compound	symmetry	system	theory	result	experimental value
Ba₃Ta₄TcO₁₅	P4/mbm, tetragonal	-	HSE06	energy of formation -2.91 eV per atom	-
CsGaTe2	P63mc	-	r2SCANh	volume 43.4 Å³ per atom	CsGaTe2 (C2/c): volume = 38.40 Å³/atom (diffraction)
MgB₁₂H₉	C2/m, monoclinic	-	HSE06	calculated band gap 5.24 eV	-
MgB4O7	Ama2	-	r2SCAN+rVV10	energy of formation -2.71 eV per atom	-
MgW₂O₆	C2/c, monoclinic	-	r2SCAN+U	shear modulus 110 GPa; Young's modulus 279 GPa	-
MgCN2	I-42d	-	r2SCAN	shear modulus 138 GPa; Young's modulus 351 GPa	-
TiTa₃C	Pmn2₁, orthorhombic	-	r2SCAN	energy of formation -0.36 eV per atom	-
Lu₂Cu₂O₇	Fd3̄m, cubic	-	r2SCAN+U	density 8.23 g/cm³; energy above competing phases 179 meV/atom; states at Fermi level 0.32 per eV per atom	-
YSn₄Ta₃O₁₃	P1, triclinic	-	r2SCAN	volume 15.0 Å³ per atom	-
CsZnSb	P6₃/mmc, hexagonal	-	r2SCAN+rVV10	bulk modulus 29 GPa	-
beta-BBO (BBO)	-	-	r2SCAN	bulk modulus 56 GPa	bulk modulus = 60.6 GPa (β)
Y₈Si	C2/m, monoclinic	-	r2SCAN	largest atomic moment 0.30 μB; magnetisation 0.00 T; size of the spin polarisation at Fermi level 0.00 %; lead of parallel spins over the best other order -11 meV per magnetic atom	-
diiodine pentoxide	P2₁/c, monoclinic	-	r2SCANh	net moment 0.00 μB per atom	-
CoGa2S4	P-3m1	-	r2SCAN+rVV10	density 3.93 g/cm³; cohesive energy 4.04 eV/atom	-
PtVO₂	Pm, monoclinic	-	r2SCAN+U	calculated band gap 0.00 eV	-
Be4As2S	P-4m2	(116) surface	r2SCAN+rVV10	surface energy 0.75 J/m²	-